Simulation summary

TiTaCo3Cu in #160 by r²SCAN+rVV10 => electronic density of states near the Fermi level (within about 0.2 eV) 1.121 states/eV per atom
NiAu2 in Cmcm by WC (remark: doubtful: it includes the strain energy of another functional's geometry) => ΔE vs. I4/mmm order 29.01 meV/atom
TiAu2 in #139, (110) biaxial strain, ε = -1.5% by DFT (r2SCAN) => V/N 17 A^3/atom; vs measured: unstrained TiAu2 (I4/mmm): volume 16.74 Å³/atom (diffraction)
AgNa2Cl3 in P-3m1, on the lattice of KNa2Cl3 by DFT (r2SCAN) => Voigt–Reuss–Hill shear modulus 4.26 GPa, VRH-averaged elastic modulus E 11.84 GPa, elastic stiffness c11 29.86 GPa, elastic stiffness c12 13.50 GPa, elastic stiffness c13 9.86 GPa
SrCuSeF in #129, (001) biaxial strain, ε = -0.75% by DFT (r2SCAN) => calculated Eg^dir 1.788 eV; vs measured: SrCuSeF (P4/nmm): optical gap 2.8 eV (at an unstated temperature, by optical transmission, on a film)
SrPtPb in P213, +1.5% biaxial strain in the (001) plane by rSCAN => electronic density of states near the Fermi level (within about 0.4 eV) 0.487 states/eV per atom
Hf2ZrNbS8 in P3m1, +1.6% uniaxial strain along [1-100], other dimensions held by r²SCAN+D3(BJ) => average nearest-neighbor distance 2.529 Å, distance from zirconium to the closest atom in its first coordination shell 2.545 Å, longest Zr–X distance (X = first-shell neighbor) 2.556 Å
PbTe in #225, keeping the InTe lattice by DFT (PBEsol) => average nearest-neighbor distance 3.080 Å, average of the 6 shortest interatomic distances from the Pb site 3.080 Å
Rb3CrH6 in #225 by N12 => ΔEf 0.0 eV atom⁻¹
ordered Mg0.5Zn0.5Se in #160 by evGW@r²SCAN => calculated energy gap 3.5 eV
Ba2IrO6 in Fm-3m, +4.5% biaxial strain in the (110) plane by PET-OMat-S (machine-learned potential) => V/N 17 A^3/atom
Ni3Co2 in #65, keeping the Rh3Co2 lattice by DFT (r2SCAN) => net magnetic moment μ 1.3 μ_B/atom